DFT results

## C₁₁H₁₅CuCl₂N₂O₂ [P1], at 2 GPa
HSE06+D3(BJ) results
calculated lowest direct band-gap energy E_dir: 1.529 eV
direction-averaged hole mass m_h (harmonic mean): 3.339 m0

## Fe₄IrGa₅ intermetallic [P4/mmm]
MS-B86bl results
calculated bandgap: 0.0 eV

## Hf₃RuRh₂ intermetallic [P4/mmm], at 8 GPa
r²SCAN results
mean density of states in a window of roughly ±0.2 eV centred on E_F: 0.659 states/eV per atom

## Nb₂Pt₂Se₅Te₃ [P3m1]
HSE06+D3(BJ) results
remark: doubtful: it includes the strain energy of another functional's geometry
formation energy from the elements: -0.5 eV atom⁻¹

## Y₃Si₅N₉O [Pbcm]
B3PW91 results
calculated bandgap: 4.2 eV
expt.: band gap = 4.0 eV (powder)

## vanadium cobalt germanide VCo₆Ge [P4/mmm], under biaxial strain of -1.5% in the (001) plane
GGA-PBEsol results
mean density of states in a window of roughly ±0.2 eV centred on E_F: 1.210 states/eV per atom
electron spin polarization in an energy window around E_F: -46.74 %
largest local spin magnetic moment μ_spin: 1.386 μB
strain energy: 3.407 meV atom⁻¹
mean in-plane stress σ_∥ (positive = tensile): -3.508 GPa

## α′-CoFe, +0.8% axial strain in the [001] direction
WC results
mean density of states in a window of roughly ±0.2 eV centred on E_F: 0.818 states/eV per atom
Fermi velocity averaged over the Fermi surface: 3.671 10⁵ m/s
electron spin polarization in an energy window around E_F: -61.57 %
largest local spin magnetic moment μ_spin: 2.737 μB
expt.: unstrained CoFe (ordered CsCl type, Pm-3m): ordered moment = 3.05 μB (for Fe, approximate)

## MgAg2SiTe3S [P1]
PET-OMat-S (machine-learned potential) results
frequency of the lowest Γ-point optical mode (negative values denote imaginary frequencies): 18.49 cm⁻¹

## copper aluminum telluride CuAlTe₂ [P4₂/m]
SCAN results
remark: doubtful: it includes the strain energy of another functional's geometry
formation energy from the elements: -0.2 eV atom⁻¹

## magnesium tin nitride MgSn₃N₄ [Pm3̄m]
HISS+SOC results
ν_VRH: 0.272
longitudinal sound speed in the polycrystalline material: 6.632 km/s
aggregate shear-wave velocity V_S: 3.710 km/s
Debye temperature from elastic constants: 531.2 K

## Mo2TiS6 [P-31m], on the lattice of Hf2TiS6
HSEsol results
calculated bandgap: 0.0 eV

## Mn₄Fe₃Al intermetallic [Immm]
r²SCAN results
remark: doubtful: it relaxed to a cell whose proportions differ from the given one's by over 8%
magnetic moment per atom: 2.8 μB per atom

## zirconium titanium tin selenide ZrTiSn₂Se₂ [P4mm], at 2 GPa
LAK results
mean density of states in a window of roughly ±0.2 eV centred on E_F: 0.348 states/eV per atom

## BaBe2NiB2O6F2 [P-3]
PBEsol+U results
largest local spin magnetic moment μ_spin: 1.820 μB

## niobium silicide NbSi [F4̄3m]
rSCAN results
remark: doubtful: it includes the strain energy of another functional's geometry
formation energy from the elements: 0.9 eV atom⁻¹

## potassium iridium sulfide KIrS₂ [R3̄m]
MACE-MPA-0 (machine-learned potential) results
Hill-averaged shear modulus G_H: 35.67 GPa
Young's modulus (Voigt–Reuss–Hill average): 90.68 GPa
C11: 150.9 GPa
C12: 41.17 GPa
C13: 35.14 GPa
C33: 89.59 GPa

## platinum nickel silicide PtNi₃Si₄ [Cmc2₁], +1.5% shear deformation between [100] and [010]
optB88-vdW results
mean density of states in a window of roughly ±0.4 eV centred on E_F: 0.294 states/eV per atom

## Hf5Mn4Cu [P4/mmm]
LDA results
bulk modulus B_0: 173 GPa

## SiBi4Se7 [P-3m1]
vdW-DF-C09 results
remark: doubtful: it includes the strain energy of another functional's geometry
formation energy from the elements: -0.3 eV atom⁻¹

## W₂FePt₉ intermetallic [P4/mmm]
r²SCAN results
calculated density: 19.92 g cm⁻³
average nearest-neighbor distance ⟨d_NN⟩: 2.741 Å
length of lattice vector a: 3.937 Å
lattice parameter c: 11.72 Å
mean W-site bond distance (CN = 12): 2.776 Å

## iron vanadium oxide FeVO₄ [Cmmm]
GGA-PBEsol results
remark: doubtful
magnetic moment per atom: 0.3 μB per atom

## Ga₂SbP₂As [Pmm2], cell parameters taken from Ga₂AlP₂As
AM05 results
mean density of states in a window of roughly ±0.4 eV centred on E_F: 0.426 states/eV per atom

## barium indium phosphide BaInP [P6₃/mmc]
GGA-PBEsol results
cell volume per atom: 29 Å³/atom

## molybdenum bromide MoBr₄ [C2/m]
optPBE-vdW results
magnetic moment per atom: 0.2 μB per atom